At the hybrid DFT (HSE06) level, a neutral vacant O site (site 1 of 2) in Mg5NiO6 (C2/m, No. 12) (36-atom cell) (remark: doubtful) shows a calculated maximum gap around the Fermi energy of 2.110 eV.

At the AM05 level, YGa2AlN4 (Pmm2, No. 25) shows a calculated maximum gap around the Fermi energy of 1.585 eV and a calculated energy gap between occupied and unoccupied states of 1.585 eV.

According to hybrid DFT (HSE06), CaLa2SnO6 (R-3) has a calculated maximum gap around the Fermi energy of 5.762 eV and a calculated energy gap between occupied and unoccupied states of 5.762 eV.

At the DFT (r2SCAN) level, double perovskite MgLa2ZrO6 shows a calculated maximum gap around the Fermi energy of 4.795 eV and a calculated energy gap between occupied and unoccupied states of 4.795 eV.

According to hybrid DFT (HSE06), Ge-site P (6-fold site) in Al6Ge5 (R-3c, No. 167) (1 in 30) has a calculated maximum gap around the Fermi energy of 0.740 eV and a calculated energy gap between occupied and unoccupied states of 0.000 eV.

At the DD-r²SCANH level, K2HfH6 (P-62m, No. 189) shows a calculated maximum gap around the Fermi energy of 6.174 eV and a calculated energy gap between occupied and unoccupied states of 6.174 eV.

As measured, undoped SnTiO3 (R-3) has a band gap of 1.82 eV (powder, diffuse reflectance). At the mBJ level, Sn-site Bi in SnTiO3 (Pm, No. 6) (1 in 6) shows a calculated maximum gap around the Fermi energy of 1.291 eV and a calculated energy gap between occupied and unoccupied states of 0.000 eV.

In experiments on undoped Ca2Nb2O7 (phase not stated), the band gap is 4.3 eV (powder). According to DD-RSH-CAM, Ca-site Ag in cubic pyrochlore calcium pyroniobate (1 in 8) (remark: doubtful) has a calculated maximum gap around the Fermi energy of 2.765 eV.

Experimentally, BN (R3m) has an optical gap of 5.95 eV (3-layer polytype, 8 K, micro-photoluminescence). According to hybrid DFT (HSE06), rhombohedral boron nitride has a calculated maximum gap around the Fermi energy of 5.410 eV and a calculated energy gap between occupied and unoccupied states of 5.410 eV.

Measurements on ZnTe (cubic, F-43m) find a band gap of 2.26 eV (300 K). At the HSE06+D3(BJ) level, zinc telluride (R-3m, No. 166) shows a calculated maximum gap around the Fermi energy of 1.495 eV and a calculated energy gap between occupied and unoccupied states of 1.495 eV.

According to HSE06+D3(BJ), a neutral Cu interstitial in CuAsSe2 (Pnma) (32-atom cell) has a calculated maximum gap around the Fermi energy of 0.411 eV and a calculated energy gap between occupied and unoccupied states of 0.000 eV.

At the DFT (LDA) level, Y3Sc2In3N8 (Cm, No. 8) shows a calculated maximum gap around the Fermi energy of 0.910 eV and a calculated energy gap between occupied and unoccupied states of 0.910 eV.

When undoped TeO3 (VF3-type rhombohedral (phase I, beta-TeO3), R-3c) is measured, the band gap is 3.25 eV (powder). At the r²SCANh level, Te-site Ir in tellurium(VI) oxide (R-3c, No. 167) (1 in 8) shows a calculated maximum gap around the Fermi energy of 1.535 eV, a calculated energy gap between occupied and unoccupied states of 1.535 eV, a cell spin magnetic moment of 3 μB and a maximum site-projected spin moment of 1.496 μB.

According to TPSS, a neutral vacant Na site (site 1 of 2) in Na3LiI4 (Cmmm, No. 65) (32-atom cell) has a calculated maximum gap around the Fermi energy of 4.104 eV and a calculated energy gap between occupied and unoccupied states of 0.000 eV.

At the hybrid DFT (HSE06) level, Th-site Ta in ThPbI5Br (Cc, No. 9) (1 in 4) shows a calculated maximum gap around the Fermi energy of 1.277 eV, a calculated energy gap between occupied and unoccupied states of 1.277 eV, a cell spin magnetic moment of 1 μB and a maximum site-projected spin moment of 0.570 μB.

At the hybrid DFT (HSE06) level, strontium carbonate (Imm2, No. 44) shows a calculated maximum gap around the Fermi energy of 6.303 eV and a calculated energy gap between occupied and unoccupied states of 6.303 eV.

At the hybrid DFT (HSE06) level, a nanosheet of HfSeHBr shows a calculated maximum gap around the Fermi energy of 2.926 eV and a calculated energy gap between occupied and unoccupied states of 2.926 eV.

At the hybrid DFT (HSE06) level, Ba-site Na in scheelite-type barium tungsten oxide (1 in 8) shows a calculated maximum gap around the Fermi energy of 5.987 eV, a calculated energy gap between occupied and unoccupied states of 0.000 eV, a cell spin magnetic moment of 1 μB and a maximum site-projected spin moment of 0.107 μB.

At the hybrid DFT (HSE06) level, In-site Pb in Fr2AgInCl6 (Fm-3m, No. 225) (1 in 4) shows a calculated maximum gap around the Fermi energy of 2.527 eV, a cell spin magnetic moment of 1 μB and a maximum site-projected spin moment of 0.114 μB.

At the MS0 level, a neutral As-on-P antisite (site 2 of 3) in Al6P3As2Sb (Cm) (72-atom cell) shows a calculated maximum gap around the Fermi energy of 1.325 eV and a calculated energy gap between occupied and unoccupied states of 1.325 eV.

At the hybrid DFT (HSE06) level, Sn-site Pb (site 3 of 3) in Sn3Ge4Te7 (Cm, No. 8) (1 in 12) (remark: doubtful: the cells may differ in a second way, such as a distortion that only some of them made, so their differences needn't come from the stated change) shows a calculated maximum gap around the Fermi energy of 0.551 eV and a calculated energy gap between occupied and unoccupied states of 0.551 eV.

In experiments on MgWO4 (P2/c), the band gap is 4.06 eV (wolframite, monoclinic). At the PBE0 level, monoclinic magnesium wolframate shows a calculated maximum gap around the Fermi energy of 5.730 eV and a calculated energy gap between occupied and unoccupied states of 5.730 eV.

According to hybrid DFT (HSE06), Cd2Zn3S3Se2 (R3m, No. 160) has a calculated maximum gap around the Fermi energy of 1.748 eV and a calculated energy gap between occupied and unoccupied states of 1.748 eV.

According to hybrid DFT (HSE06), Ga substituting for Cd in Cd2HgSeTe2 (Cmc21) (8.33% Ga) has a calculated maximum gap around the Fermi energy of 0.785 eV and a calculated energy gap between occupied and unoccupied states of 0.000 eV.